DFT results

GW (G0W0@PBEsol) run on wurtzite ZnSe in P63mc finished: computed Eg^dir = 2.380 eV [measured: band gap 2.8 eV (wurtzite, 0 K, direct)]
PBE+U run on ordered Cd₀.₅Zn₀.₅O in P3m1, no. 156, at 5 GPa finished: computed Eg^dir = 0.208 eV
GW (G0W0@LDA) run on Janus SnSSe finished: computed Eg^dir = 1.688 eV
r2SCAN0 run on cubic perovskite HfSrO₃ finished: computed Eg^dir = 6.829 eV [measured: HfSrO3 (Pnma): band gap 6.1 eV (film, spectroscopic ellipsometry)]